According to HSE06, RuS2 (ruthenium disulfide) [I-4m2, #119] has a computed band gap E_g of 0.89 eV. Experimentally, RuS2 (Pa-3) has a band gap of 1.4 eV.
According to GGA-PBE, LiLa3Sb2Te3 [P63/mcm, #193] has a V/N of 29.0 A^3/atom.
According to r²SCAN, barium rhodium oxide (Ba7Rh2O11) [I4/mmm, #139] has a centroid of the occupied O p-projected density of states of -2.37 eV.
According to r²SCAN, TlCo2SbO6 [P312, #149] has a V/N of 14.7 A^3/atom.
According to r²SCAN, U4C2N [R-3m, #166] has a maximum on-site magnetic moment of 1.57 Bohr magnetons, a μ_0M_s of 0.00 T, a magnitude of the spin polarization at the Fermi level of 0.0 % and a min(E_non-FM) − E_FM of -11 meV per magnetic atom.
According to r2SCANh, BeClF [Cc, #9] has a computed band gap E_g of 7.74 eV.
According to r²SCAN, Ba4Al5Si3 [P-6m2] has a V/N of 28.8 A^3/atom.
At the GGA-PBE level, Li3NbO4 (lithium orthoniobate) [Pmn21, #31] shows a computed band gap E_g of 5.33 eV.
According to r2SCAN+rVV10, thallium lutetium selenide (TlLuSe2) [R-3m, #166] has a ρ_calc of 8.09 g cm⁻³ and a decomposition energy (negative if stable) of -75 meV atom⁻¹.
At the r2SCAN+U level, nickel iron vanadium oxide (NiFeV2O8) [P1, #1] shows a heat of formation of -1.87 eV per atom.
At the GGA-PBE level, Te (tellurium) [Immm, #71] shows a V/N of 33.3 A^3/atom. In the lab, Te (P3121) shows a volume of 33.94 Å³/atom (diffraction).
At the r²SCAN level, NaTcO3 [Pnma] shows a heat of formation of -1.77 eV per atom.